r²SCAN run on PbAs₂O₆ in P3̄1m, no. 162 finished: B0 = 130 GPa
r²SCAN run on Na4W5S20 in P1 finished: B0 = 22 GPa
r²SCAN+U run on MgNiMn₂O₆ in R3̄, no. 148 finished: B0 = 193 GPa
r²SCAN run on Bi₂SnS₄ in R3̄m, no. 166 finished: B0 = 26 GPa
r²SCAN run on CoGe2 in Fm-3m finished: B0 = 140 GPa
r²SCAN run on La₃GdW₆O₂₃S in P1, no. 1 finished: B0 = 59 GPa
r²SCAN+rVV10 run on PmCd₂F₇ in P1̄, no. 2 finished: B0 = 118 GPa
r²SCAN run on Bi2Si4O11 in P42/m finished: B0 = 35 GPa
r²SCAN run on Mg₅TeSe₃S in P1, no. 1 finished: B0 = 49 GPa
r²SCAN+rVV10 run on AgHf3S6 in P-31m finished: B0 = 56 GPa
r²SCAN run on beta-Ta₃Ge finished: B0 = 213 GPa
r²SCAN run on BiIr2O6 in P-31m finished: B0 = 146 GPa
r²SCAN run on Ag4MgAl3O8 in R-3m finished: B0 = 163 GPa
r²SCAN run on Co₂SeS₃ in Pm, no. 6 finished: B0 = 112 GPa
r²SCAN run on Ni₃ZnB in Pm3̄m, no. 221 finished: B0 = 186 GPa
r²SCAN run on Sc₃AlO₆ in R3, no. 146 finished: B0 = 198 GPa
r²SCAN run on pyrochlore Gd₂Sn₂O₇ finished: B0 = 185 GPa [experiment: bulk modulus = 193 GPa (polycrystal, ultrasonic resonance)]
r²SCAN run on Sc₂Ni₇ in R3̄m, no. 166 finished: B0 = 171 GPa
r²SCAN run on NdZnPO in P4/nmm finished: B0 = 84 GPa
r²SCAN run on Cr6C5 in C2/m finished: B0 = 196 GPa
r²SCAN run on Sr₂CoMnSi₂O₁₀ in P1̄, no. 2 finished: B0 = 121 GPa
r²SCAN+D4 run on Ag₂Au in Cmcm, no. 63 finished: B0 = 124 GPa
r²SCAN+rVV10 run on GeSi₂C₃ in Cmc2₁, no. 36 finished: B0 = 218 GPa
r²SCAN run on YbMo6S8 in R-3 finished: B0 = 76 GPa